Calculated properties

Formula; Symmetry; Case; Theory; Remark; Result; measured
Ta3TiCN3; P4mm; -; PET-OMAD-S (machine-learned potential); without LO-TO splitting; maximum zone-center phonon frequency (no LO-TO splitting) 659 cm-1; -
orthorhombic BrIS2Sc2; Pmm2; -; HSE06+D3(BJ); -; min. optical phonon freq. at Γ (imag. as negative) 62.91 cm-1; -
Mn2YBiO6; R3; -; r2SCAN+rVV10; -; V/N 11.6 Å³/atom; -
rhombohedral As2Au3CsRb2; R-3m; -; evGW0@r2SCAN; -; calculated band gap Eg 1.87 eV; -
CoPS; P213; -; HLE16; -; Δn (ne − no) 0.000; -
hcp Au; P6_3/mmc; -; hybrid DFT (HSE06); without LO-TO splitting; maximum zone-center phonon frequency (no LO-TO splitting) 138 cm-1; -
LaCuSe2; C2/m; -; DFT (r2SCAN); -; V/N 26.0 Å³/atom; LaCuSe2 (P21/c): volume 23.06 Å³/atom (diffraction)
monoclinic AcInS2; P2_1/m; -; MACE-MPA-0+D3(BJ) (machine-learned potential); doubtful: it relaxed to a cell whose proportions differ from the given one's by over 8%; min. optical phonon freq. at Γ (imag. as negative) 52.39 cm-1; -
rhombohedral As4Se3; R-3m; -0.75% [1-100] uniaxial strain; r2SCAN+D3(BJ); -; calculated band gap Eg 0.00 eV; -
WPtCu; I4mm; -; DFT (r2SCAN); -; "calculated density 17.36 g cm⁻³; mean distance to the closest neighbouring atom 2.668 Å; a 2.744 Å; c-axis length 11.24 Å; mean Cu-site bond distance (CN = 12) 2.695 Å"; -
cubic F6MoNaTl2; Fm-3m; +2% isotropic strain within the (111) plane; DFT (r2SCAN); without LO-TO splitting; maximum zone-center phonon frequency (no LO-TO splitting) 523 cm-1; -
Ta2V3Ni; R-3m; -; vdW-DF-cx; -; density of states within about 0.2 eV of the Fermi energy 1.126 states/eV per atom; -
orthorhombic AlNb; Cmmm; -; PET-MAD-S 1.6 (machine-learned potential); -; E_form -0.34 eV atom⁻¹; -
trigonal Cd2Hg2S3Se; P3m1; -; DFT-PBEsol; -; E_form -0.40 eV atom⁻¹; -
ScRhZn2Cd2; Imm2; -; PET-OMAD-S (machine-learned potential); -; V/N 16.4 Å³/atom; -
orthorhombic HfO8TiZr2; Cmm2; -; hybrid DFT (HSE06); -; V/N 12.1 Å³/atom; -
tetragonal AlInLi2Se4; I-4; -; DFT (r2SCAN); -; static dielectric constant 7.7; -
rhombohedral As2In7Sb5; R3m; -; WC; doubtful: it includes the strain energy of another functional's geometry; E_form -0.09 eV atom⁻¹; -
zinc-blende ZnS; F-43m; +1.6% biaxial strain in the (110) plane; DFT-PBEsol; without LO-TO splitting; maximum zone-center phonon frequency (no LO-TO splitting) 271 cm-1; unstrained ZnS (F-43m): highest zone-centre phonon 277 cm⁻¹ (Raman scattering at room temperature)
monoclinic FeNaS2; C2/m; -; DFT-PBEsol; "not the ground state; doubtful"; calculated band gap Eg 0.00 eV; -
tetragonal MgO4W; I4_1/a; -; DFT (LDA); doubtful; hole eff. mass (directional harmonic avg.) 1.752 m_e; -
hexagonal LaNiSb; P6_3/mmc; -; DFT (LDA); -; density of states within about 0.2 eV of the Fermi energy 0.506 states/eV per atom; -
rhombohedral Al3Hf2Pd; R-3m; -; hybrid DFT (HSE06); -; calculated band gap Eg 0.00 eV; -
rhombohedral ordered Si0.3Ge0.7; R3m; -1% isotropic strain within the (0001) plane; DFT-PBEsol; -; "E_strain 2.569 meV/atom; mean in-plane stress (negative in compression) -1.913 GPa"; -
ramsdellite-type O2Ti; -; -1.2% isotropic strain within the (100) plane; GFN1-xTB (tight binding); -; calculated band gap Eg 1.96 eV; unstrained O2Ti (anatase, I41/amd): band gap 3.2 eV (bulk value)
PbGe; Pmm2; -; PET-OMat-S (machine-learned potential); -; V/N 33.3 Å³/atom; -
rhombohedral BiBr6Li2Na; R3; -; AM05; -; calculated min. direct gap 3.498 eV; -
TaIrNiZn; I-4m2; -; SevenNet-l3i5 (machine-learned potential); -; B0 204 GPa; -
orthorhombic Al3Co; Cmcm; -; SevenNet-0 (machine-learned potential); -; V/N 13.8 Å³/atom; -
monoclinic Hf3N4; C2/m; -; vdW-DF2; -; V/N 13.9 Å³/atom; Hf3N4 (I-43d): volume 10.75 Å³/atom (diffraction)
trigonal Cu2Ge2MgSr; P-3m1; -; MS0; doubtful: it includes the strain energy of another functional's geometry; E_form -0.37 eV atom⁻¹; -
KMg4SbBi2; P4/mmm; +2.4% uniaxial strain along [001], other dimensions held; hybrid DFT (HSE06); -; "mean distance to the closest neighbouring atom 3.050 Å; shortest bond length from K to its first coordination sphere 4.033 Å; longest K–X distance (X = first-shell neighbor) 4.742 Å"; -